1. Ge₂As₂Te₅ in P-3m1, P-3m1 order with 43% unlike pairs: rVV10 formation energy -0.04 eV/atom
2. NiBr₂, ultrathin sheet, +2% uniaxial strain in its plane, at right angles to a shortest lattice vector: PBE magnetic moment 0.67 μB/atom
3. SrCu₂As₂ in P-3m1, +2.4% biaxial strain in the (0001) plane: PBEsol volume 20.3 Å³/atom
4. antifluorite Li₂Te: rSCAN theoretical band gap 2.89 eV
5. KYPb₂O₆ in I-42m: PBEsol density 7.479 g/cm³, mean distance to the nearest neighbour 2.237 Å, lattice constant a 5.742 Å, lattice constant c 8.597 Å, mean distance from the Pb site to its 6 nearest neighbours 2.158 Å
6. ZnSiN₂ in P3m1: LDA volume 10.2 Å³/atom
7. hexagonal diamond Si in P63/mmc: LDA lowest optical phonon at the zone centre (negative if imaginary) 95.14 cm⁻¹
8. VTaO4 in P-4m2, on the lattice of LuTaO4: PBE largest spin moment on one atom 1.538 μB
9. zinc-blende CdSe in F-43m, +1.5% uniaxial strain along [001]: PET-OMat-S (machine-learned potential) volume 30.0 Å³/atom [measured: unstrained CdSe (P63mc): volume 28.05 Å³/atom (diffraction)]
10. rutile TiO2 in P42/mnm: HSE06 theoretical band gap 3.31 eV [measured: band gap 3.0 eV (rutile)]
11. AuSbS₂ in P4mm: LDA mean Fermi velocity 9.598 10⁵ m/s
12. La₂ScTaO₇ in Cmmm: r2SCAN volume 14.3 Å³/atom
13. Ca₂CuO₂Br₂, ultrathin sheet, +1.6% biaxial strain in its plane: PBEsol work function 5.61 eV
14. TiCrN2 in P-6m2: LDA density of states within about 0.2 eV of the Fermi level 0.505 states/eV per atom, mean Fermi velocity 2.465 10⁵ m/s
15. Ga3AlO6 in R-3: PBE (remark: doubtful: it includes the strain energy of another functional's geometry) energy relative to the R3 order 1.849 meV/atom
16. HfNbSi4 in Amm2: PET-OMat-S (machine-learned potential) shear modulus (Hill average) 83.40 GPa, Young's modulus (Hill average) 208.8 GPa